HfMoTe2SeS (P-3m1), temperature: 300, doping: 20 by a constant relaxation time in r2SCAN with spin-orbit coupling -> n-type Seebeck coefficient S (CRTA, n = 10²⁰ cm⁻³, T = 300 K) -107 uV/K, Seebeck coefficient at room temperature and a hole concentration of 10²⁰ cm⁻³ in the constant relaxation time approximation -47 uV/K
Ag3Sn2Ge3P6 (I-43m) by r2SCAN+rVV10 -> mean atomic volume 20.6 Å³ per atom [observed: volume = 20.26 Å³/atom (diffraction)]